First-principles data

| compound | symmetry | case | observed | method | remark | result |
|---|---|---|---|---|---|---|
| Ta₃Mo₃Ge₂Si | No. 189 | - | - | SevenNet-0 (machine-learned potential) | without LO-TO splitting | maximum zone-center phonon frequency (no LO-TO splitting) 334 cm^-1 |
| Cr₂TiNbHf₂N₆ | No. 5 | - | - | PBEsol | - | formation enthalpy -1.29 eV atom⁻¹ |
| cubic Ni₄N | - | (001) biaxial strain, ε = -1.2% | - | r2SCAN | - | lowest Γ-point phonon frequency excluding acoustic modes (imaginary reported as negative) 128.4 cm^-1 |
| V₈Au | No. 139 | - | - | HSE12 | - | calculated band-gap energy 0.00 eV |
| KLi₂F₃ | No. 139 | - | - | GW (G₀W₀@HSE06) | - | calculated smallest valence-to-conduction band gap at the same k-point 12.24 eV |
| BaCo₂F₆ | No. 162 | - | - | HSE06 | without LO-TO splitting | maximum zone-center phonon frequency (no LO-TO splitting) 441 cm^-1 |
| ZrHf₂S₂Se₄ | No. 164 | - | - | r2SCAN+rVV10 | - | cell volume per atom 24.4 A^3/atom |
| CaBiO₂I | No. 63 | - | - | r2SCAN | - | formation enthalpy -2.05 eV atom⁻¹ |
| XeCl2 | I4/mmm | - | - | r2SCAN+D3(BJ) | - | lowest Γ-point phonon frequency excluding acoustic modes (imaginary reported as negative) 58.99 cm^-1 |
| InGa₂AlSb₂As₂ | No. 38 | - | - | r2SCAN | - | maximum zone-centre vibrational frequency of the computational cell 331.6 cm^-1; excess enthalpy over a mechanical mixture of Amm2 InGa₂AlSb₄ and Amm2 InGa₂AlAs₄ 34.11 meV/atom |
| Ca2CdO3 | P-3m1 | - | - | HSE06 | - | calculated smallest valence-to-conduction band gap at the same k-point 4.119 eV |
| Ag2ZnSiS2Se2 | Fmm2 | - | - | SCAN | - | calculated band-gap energy 0.90 eV |
| hcp Cd | No. 194 | 3 GPa | Cd (P63/mmc) at ambient pressure: band gap = 0 eV (a metal, no gap) | HSE06 | - | calculated band-gap energy 0.00 eV |
| Ga₂Al₂PAs₃ | No. 160 | - | - | B1WC | - | calculated smallest valence-to-conduction band gap at the same k-point 2.149 eV |
| Sc₄Ir₂Cu | No. 166 | - | - | LDA | - | cell volume per atom 17.5 A^3/atom |
| Sc3SbSe2Te4 | R3m | - | - | HSE06+D3(BJ) | - | calculated smallest valence-to-conduction band gap at the same k-point 1.034 eV; harmonic mean of the directional hole effective masses 0.490 m_e |
| CdBeSSe | P3m1 | - | - | r2SCAN | - | cell volume per atom 21.1 A^3/atom |
| CoSi₂ | No. 140 | 6 GPa | CoSi2 (Fm-3m) at ambient pressure: volume = 12.87 Å³/atom (diffraction) | SCAN+rVV10 | - | cell volume per atom 11.3 A^3/atom |
| Y₂Tl₂Te₃S | No. 8 | - | - | PBEsol | - | formation enthalpy -1.14 eV atom⁻¹ |
| Fe₃PtNi₂ | No. 156 | - | - | PBEsol | - | formation enthalpy 0.05 eV atom⁻¹ |
| KAcSn₂Se₄ | No. 139 | - | - | TASK | - | electron effective mass 0.15 m_e |
| K₂GaH₅ | No. 123 | - | - | vdW-DF3-opt1 | - | B0 23 GPa |
| Ba₂AuP | No. 225 | - | - | TASK | - | harmonic mean of the directional hole effective masses 0.312 m_e |
| K₂Tl₃InBr₆ | No. 5 | - | - | r2SCAN | - | lowest Γ-point phonon frequency excluding acoustic modes (imaginary reported as negative) 15.98 cm^-1; one-third of the trace of the high-frequency dielectric tensor 3.883; long-wavelength index of refraction (isotropic average) 1.971 |